DFT results

[DFT-PBE] FeCoNi6 [P4/mmm]: net spin moment = 1.05 μB/atom
[DFT-PBEsol] Sr₂Mn₂ZnPb₃ [I4mm]: net spin moment = 0.82 μB/atom
[DFT (r2SCAN)] copper thiophosphate [Pc]: volume per atom = 17.8 Å^3/atom [experiment: Cu3PS4 (Pmn21): volume = 17.52 Å³/atom (diffraction)]
[PET-OMat-S (machine-learned potential)] ordered Ti₂In₀.₅Al₀.₅C [P6̄m2]: bulk modulus B = 130 GPa